crystal, space group, system, theory, result, experiment
Cd3SSe2, R3, "As_S center (site 2 of 2), sublattice concentration 1/4", r²SCAN, substitution energy E_sub 2.35 eV, -
BiSb5Te6, P3m1, -, PBE+D3(BJ), cell length a 4.314 Å; unit-cell parameter c 23.38 Å, -
Pd, Fm-3m, "neutral Pd vacancy, 27-atom cell, from the pure elements", GFN1-xTB (tight binding), defect formation enthalpy ΔHf 0.85 eV, Pd (Fm-3m): vacancy formation energy 1.85 eV (by positron annihilation)
beta-PbF2(111) slab, -, 6.9 Å thin film, DFT-LDA, theoretical band gap 4.42 eV, "bulk PbF2 (CaF2 type, Fm-3m): band gap 5.0 eV (approximate)"
ordered Sn0.5Ge0.5O2(100) slab, I-4m2, 3.9 Å thin film, GGA-PBE, E_surf 0.62 J/m2, -
Sn, -, "(100) film, about 9 Å thick", GGA-PBE, theoretical band gap 0.00 eV, -
HgAs2O6(11-20) slab, P-31m, 5.0 Å thin film, MACE-MPA-0 (machine-learned potential), E_surf 0.38 J/m2, -
RuWO5, Amm2, -, PET-OMAD-S (machine-learned potential), incompressibility 208 GPa, -